{"formula": "hexagonal In₂SbBr", "sg": "P-6m2", "case": "3 GPa", "xc": "PBE+D3(BJ)", "mean atomic volume [A^3/atom]": 25}
{"formula": "CsCl-type FeSi", "xc": "SevenNet-l3i5 (machine-learned potential)", "bulk modulus B [GPa]": 228, "measured": "bulk modulus 225 GPa (powder, experimental equation of state to 67 GPa)"}
{"formula": "Li8HfO6", "sg": "R-3", "xc": "SevenNet-l3i5 (machine-learned potential)", "E_f [eV atom⁻¹]": -2.2}
{"formula": "monoclinic CoRu₃Ge₂Si₂", "sg": "Pm", "xc": "PBEsol", "density of electronic states g(E) within roughly 0.2 eV on either side of the Fermi level [states/eV per atom]": 0.670, "DOS spin polarization near EF [%]": -5.53, "maximum atom-resolved spin moment [Bohr magnetons]": 0.494}
{"formula": "InAl3O6", "sg": "R3", "xc": "GW (G0W0 from PBE)", "calculated direct band gap [eV]": 5.647}
{"formula": "rhombohedral BiAlO₃", "sg": "R3c", "xc": "PBEsol", "calculated direct band gap [eV]": 2.941}
{"formula": "monoclinic ordered Sc₀.₂₅Ga₀.₂₅Al₀.₅N", "sg": "Pm", "xc": "PBE", "hole effective mass (harmonic mean over directions) [m0]": 2.946}
{"formula": "layered hexagonal AlN", "case": "relaxed from P63/mmc", "xc": "PBEsol", "crystal density [g/cc]": 3.482, "average nearest-neighbour interatomic distance [angstrom]": 1.906, "cell parameter a [angstrom]": 3.302, "cell length c [angstrom]": 4.141, "shortest Al nearest-neighbor distance [angstrom]": 1.906, "measured": "AlN (P63mc): density 3.3 g/cm³ (ceramic, AlN > 97%)"}